At the r2SCAN level, Fe2CoGe [F-43m] shows a saturation magnetisation μ_0M_s of 1.49 T and a spin polarization at the Fermi level of -40 %. As measured, Fe2CoGe (F-43m) has a saturation moment per atom of 1.25 μB (polycrystal, 5 K, SQUID magnetometry at 5 T).